Simulation summary

With r2SCAN, we obtain for Ta4CN3 (P-6m2) a lattice constant a of 2.963 Å, a lattice parameter c of 11.50 Å, a D_calc of 14.77 g/cc, a mean nearest-neighbour distance of 2.219 Å and a minimum atomic pair distance r_min of 2.214 Å.
With r2SCAN, we obtain for LuCuIn (No. 189) a lattice constant a of 7.304 Å, a lattice parameter c of 3.867 Å, a D_calc of 9.852 g/cc, a mean nearest-neighbour distance of 2.788 Å and a minimum atomic pair distance r_min of 2.691 Å.
Calculations on MnFe5Al6 (No. 65) with PBEsol yield a lattice constant a of 4.027 Å, a lattice parameter b of 12.11 Å, a lattice parameter c of 5.751 Å, a D_calc of 5.873 g/cc, a mean nearest-neighbour distance of 2.445 Å and a minimum atomic pair distance r_min of 2.431 Å.
With r2SCAN, we obtain for Be substituting for Pt in Ti3Pt (Pm-3n) (1 in 8) a lattice constant a of 5.018 Å, an avg. dopant–NN distance (12 neighbors) of 2.804 Å and a change in average atomic volume of -0.453 %.
With r2SCAN, we obtain for a free-standing 2D crystal of ZrSnSe4 a lattice constant a of 3.794 Å, a lattice parameter b of 6.723 Å, a mean nearest-neighbour distance of 2.697 Å, a thickness d from the bottommost to the topmost atom of 3.157 Å and a mean nearest-neighbour (NN) distance of zirconium for a coordination number of 6 of 2.711 Å.
Calculations on Be substituting for B in In3BN4 (P-43m) (1 in 8) with r2SCAN yield a lattice constant a of 4.654 Å, an avg. dopant–NN distance (4 neighbors) of 1.819 Å and a change in average atomic volume of 0.851 %.
With r2SCAN, we obtain for Na substituting for Cu in chalcopyrite copper gallium diselenide (No. 122) (1 in 8) a lattice constant a of 5.673 Å, a lattice parameter c of 11.12 Å, an avg. dopant–NN distance (4 neighbors) of 2.655 Å and a change in average atomic volume of 2.497 %.
Calculations on Cd substituting for In in ScZr9In2 (No. 123) (1 in 8) with r2SCAN yield a lattice constant a of 4.487 Å, a lattice parameter c of 13.53 Å, an avg. dopant–NN distance (12 neighbors) of 3.172 Å and a change in average atomic volume of -0.111 %.
Calculations on Ca5InSi2 (No. 69) with r2SCAN yield a lattice constant a of 11.03 Å, a lattice parameter b of 11.03 Å and a lattice parameter c of 15.25 Å.
With r2SCAN, we obtain for CaMn2Bi2 (No. 164) a lattice constant a of 4.625 Å and a lattice parameter c of 7.609 Å. In experiments on it, a = 4.629, c = 7.628 Å (trigonal La2O3-type, single crystal, 296 K, single-crystal XRD).
With r2SCAN, we obtain for Br substituting for Cl in Fr2AgInCl6 (No. 225) (1 in 24) a lattice constant a of 10.60 Å, an avg. dopant–NN distance (2 neighbors) of 2.724 Å and a change in average atomic volume of 0.708 %.
Calculations on Mo substituting for Cu in delafossite YCuO2 (No. 166) (1 in 13) with HSE06 yield a lattice constant a of 3.522 Å, a lattice parameter c of 17.22 Å, an avg. dopant–NN distance (2 neighbors) of 2.059 Å and a change in average atomic volume of 0.579 %.
With r2SCAN+D3(BJ), we obtain for P substituting for S (site 1 of 2) in In6TeS2Se3 (P3m1) (25% P) a lattice constant a of 4.053 Å, a lattice parameter c of 24.90 Å, an avg. dopant–NN distance (3 neighbors) of 2.483 Å and a change in average atomic volume of 0.422 %.
With PBEsol, we obtain for Cu substituting for Ni (site 3 of 4) in Fe6PtPdNi4 (No. 99) (12.5% Cu) a lattice constant a of 2.567 Å, a lattice parameter c of 21.38 Å, an avg. dopant–NN distance (12 neighbors) of 2.531 Å and a change in average atomic volume of 0.391 %.
With r2SCAN+rVV10, we obtain for Mo3VSe4Te4 (P3m1) a lattice constant a of 3.433 Å and a lattice parameter c of 27.06 Å.
Calculations on S substituting for Te (site 1 of 3) in Hf5Te8 (No. 12) (1 in 16) with r2SCAN yield a lattice constant a of 13.29 Å, a lattice parameter b of 8.030 Å, a lattice parameter c of 9.448 Å, an avg. dopant–NN distance (4 neighbors) of 2.660 Å and a change in average atomic volume of -2.015 %.
Calculations on Ga substituting for Al in In2AlBP4 (Amm2) (1 in 4) with r2SCAN yield a lattice constant a of 3.833 Å, a lattice parameter b of 7.662 Å, a lattice parameter c of 11.16 Å, an avg. dopant–NN distance (4 neighbors) of 2.352 Å and a change in average atomic volume of -0.072 %.
Calculations on Mn substituting for Rh in RhTeBr (No. 156) (1 in 9) with r2SCAN+rVV10 yield a lattice constant a of 3.739 Å, a lattice parameter c of 6.287 Å, an avg. dopant–NN distance (6 neighbors) of 2.693 Å and a change in average atomic volume of 0.691 %.
Calculations on Sb substituting for Ge (site 3 of 5) in Ge5Si2C (Pm) (1 in 20) with r2SCAN yield a lattice constant a of 6.562 Å, a lattice parameter b of 3.845 Å, a lattice parameter c of 6.582 Å, an avg. dopant–NN distance (4 neighbors) of 2.556 Å and a change in average atomic volume of 1.878 %.
With r2SCAN, we obtain for SrMg2ScAu4 (No. 166) a lattice constant a of 4.689 Å and a lattice parameter c of 27.00 Å.
With r2SCAN, we obtain for Tl2MnSnTe4 (No. 121) (remark: not the ground state) a lattice constant a of 8.659 Å and a lattice parameter c of 7.126 Å. As measured, it has a = 8.45 Å.
With r2SCAN, we obtain for WMo4N5 (No. 187) a lattice constant a of 2.858 Å and a lattice parameter c of 14.29 Å.
Calculations on Zn substituting for Cr in L12 CrPt3 (Pm-3m) (1 in 8) with PBEsol yield a lattice constant a of 3.862 Å, an avg. dopant–NN distance (12 neighbors) of 2.751 Å and a change in average atomic volume of 0.028 %.
Calculations on Ti substituting for Ga (site 1 of 2) in SrGa4O7 (C2/c) (1 in 8) with r2SCAN yield a lattice constant a of 13.63 Å, a lattice parameter b of 9.348 Å, a lattice parameter c of 5.689 Å, an avg. dopant–NN distance (4 neighbors) of 1.958 Å and a change in average atomic volume of 1.020 %.
With r2SCAN, we obtain for Be substituting for Si (site 2 of 2) in FeSi2 (Cmce) (1 in 16) a lattice constant a of 9.767 Å, a lattice parameter b of 7.714 Å, a lattice parameter c of 7.752 Å, an avg. dopant–NN distance (9 neighbors) of 2.411 Å and a change in average atomic volume of -0.411 %.
With r2SCAN, we obtain for Si substituting for B in AlBNP (No. 156) (1 in 9) a lattice constant a of 3.177 Å, a lattice parameter c of 5.359 Å, a ⟨dNN⟩ at the dopant site of 1.778 Å and a change in average atomic volume of 2.259 %.
Calculations on Pb4CdSTe4 (No. 12) with r2SCAN yield a lattice constant a of 7.757 Å, a lattice parameter b of 4.479 Å and a lattice parameter c of 18.42 Å.
With r2SCAN, we obtain for NbMo3Al2C2 (No. 156) a lattice constant a of 3.041 Å and a lattice parameter c of 13.54 Å.
Calculations on Y substituting for Ca (16-fold site) in Ca3Au2Ga7 (No. 12) (1 in 9) with PBEsol yield a lattice constant a of 9.577 Å, a lattice parameter b of 5.525 Å, a lattice parameter c of 9.271 Å, an avg. dopant–NN distance (16 neighbors) of 3.260 Å and a change in average atomic volume of -0.624 %.
Calculations on Na substituting for Sr in Ba3Sr2In4 (No. 164) (1 in 8) with r2SCAN yield a lattice constant a of 5.948 Å, a lattice parameter c of 11.11 Å, an avg. dopant–NN distance (14 neighbors) of 3.868 Å and a change in average atomic volume of -0.627 %.
Calculations on a substitutional Mo dopant in ε-iron (1 in 36) with r2SCAN (remark: doubtful) yield a lattice constant a of 2.532 Å, a lattice parameter c of 4.404 Å and a change in average atomic volume of 24.02 %.
With HSE06, we obtain for KAg3CdC6N6 (No. 149) a lattice constant a of 7.199 Å and a lattice parameter c of 8.211 Å.